- monoclinic Ti$_{2}$IrO$_{5}$ (space group C2/m), (100) facet, 9.6-Å-thick slab: vdW-DF2 (remark: doubtful: it includes the strain energy of another functional's geometry) E$_{surf}$ 0.5 J/m²
- trigonal HfWSi$_{2}$C$_{4}$ (space group P3m1), substitutional Ga on the Si site (Ga$_{Si}$) (site 1 of 2), 1/8 substitution: DFT-PBEsol average DOS within approximately ±0.4 eV of the Fermi level 0.344 states/eV per atom
- In2Ga2S3Te3, sheet: DFT (LDA) (remark: doubtful) electron affinity (EA) 5.0 eV
- trigonal Ca$_{2}$CdO$_{3}$ (space group P-3m1), (10-10) facet, 11.7-Å-thick slab: rSCAN (remark: doubtful: it includes the strain energy of another functional's geometry) E$_{surf}$ 2.0 J/m²
- monoclinic MgNiSi$_{3}$ (space group C2/m), substitutional Fe on the Ni site (Fe$_{Ni}$), 1/10 substitution: DFT-HSE06 ΔE$_{sub}$ 1.6 eV
- 1T-SnSe$_{2}$ (space group P-3m1), substitutional B on the Sn site (B$_{Sn}$), 1/9 substitution: r²SCAN+D3(BJ) unit-cell edge length a 3.782 Å, c lattice constant 6.360 Å, mean distance between the dopant and its 6 nearest neighbours 2.530 Å, volume change per atom 0.391 %
- alpha-NaVO$_{3}$ (space group C2/c): DFT-HSE06 average volume per atom 14 Å^3/atom; vs measured: NaVO3 (Cc): volume = 13.74 Å³/atom (diffraction)
- orthorhombic Cd$_{4}$ZnSTe$_{4}$ (space group Imm2), (100) facet, 8.9-Å-thick slab: vdW-DF3-opt1 (remark: doubtful: the cells may differ in a second way, such as a distortion that only some of them made, so their differences needn't come from the stated change) electron affinity (EA) 4.1 eV